Calculated properties

Compound	Space group	System	Theory	Theoretical band gap [eV]	experiment
ZnMgSi2O6	Cm	cell parameters taken from MgZnGe2O6	HSE06@PBE	5.16	-
SnCdSiGeO7	P1	uniaxially strained by +1.2% along [010]	DFT-PBEsol	2.26	-
NiSi	Pmmn	uniaxial [001] strain of -4.5%, laterally clamped	DFT-PBEsol	0.00	unstrained NiSi (Pnma): band gap 0 eV (metallic, no gap)
rubidium-intercalated graphite (RbC8)	-	-	revPBE	0.00	band gap 0 eV (a metal, no gap)
ZrHfN2	P-6m2	-	DFT-HSE06	0.00	-
MgS2	R-3m	-	HSE06@PBE	2.08	-
InAlN2	P3m1	-	GW (G0W0 from PBEsol)	1.78	Al0.5In0.5N (alloy, wurtzite, P63mc): optical gap 2.56 eV (film, sputtered on sapphire, degenerate n-type 10^20-10^21 cm-3, Burstein-Moss shifted)
CuPt2Co	P-6m2	-	DFT-PBE	0.00	-
Cu4SSe	Amm2	-	DFT (LDA)	0.00	-
Sn5Ge3Si2	Cm	+1% isotropic strain within the (001) plane	mBJ	0.00	-
TiSiC2	P3m1	cell parameters taken from HfSiC2	GW (G0W0 from PBE)	1.47	-
Zr2CN	P4/mmm	67% unlike-species pairs, P4/mmm ordering	DFT (LDA)	0.00	-
Sr2NbSnO6	P4/mmm	at 6 GPa	DFT-r2SCAN	0.00	-
Lu2Si2O7	C2/m	-2.4% uniaxial strain along [100]	DFT-PBEsol	4.70	unstrained Lu2Si2O7 (C2/m): optical gap 7.15 eV (10 K, exciton peak in synchrotron VUV luminescence excitation)
VMg3O4	Pm-3m	-	vdW-DF-C09	0.61	-
Ga2AlSb3	Cm	Cm order	DFT-r2SCAN	0.60	-